First-principles data

[hybrid DFT (HSE06)] Hf2N2S (P-3m1): calculated widest DOS gap near the Fermi level E_F = 1.824 eV, calculated HOMO-LUMO gap = 1.824 eV
[HSE06@PBE] ordered Cd0.4Zn0.6S (Cm): calculated widest DOS gap near the Fermi level E_F = 2.506 eV, calculated HOMO-LUMO gap = 2.506 eV
[hybrid DFT (HSE06)] ordered Ge0.5Si2.5N4 (Pm): calculated widest DOS gap near the Fermi level E_F = 5.389 eV, calculated HOMO-LUMO gap = 5.389 eV
[rVV10] boron nitride (P-6m2), O substitutional on N (site 1 of 2), 1/24 substitution: calculated widest DOS gap near the Fermi level E_F = 3.857 eV, calculated HOMO-LUMO gap = 0.000 eV; vs measured: undoped BN (P-6m2): optical gap 6.04 eV (deep-UV cryogenic micro-photoluminescence of the exciton)